NdMn2O5 (Pbam): calculated and measured properties

Volume: calculated: r²SCAN+U 11.64 Å³/atom | experiment: 11.49 Å³/atom (diffraction)
Density: calculated: r²SCAN+U 5.96 g/cm³ | experiment: 5.98 g/cm³ (X-ray)